Experimentally, Pb2CsBr5 (I4/mcm) has a bulk modulus of 11.5 GPa (tetragonal layered, high-pressure diffraction). At the vdW-DF2 level, tetragonal Pb2CsBr5 shows a bulk modulus of 15 GPa.
Measurements on In2HgS4 (Fd-3m) find a volume of 22.57 Å³/atom (diffraction). According to SCAN, In2HgS4 in Fd-3m has a volume of 23.2 Å³ per atom.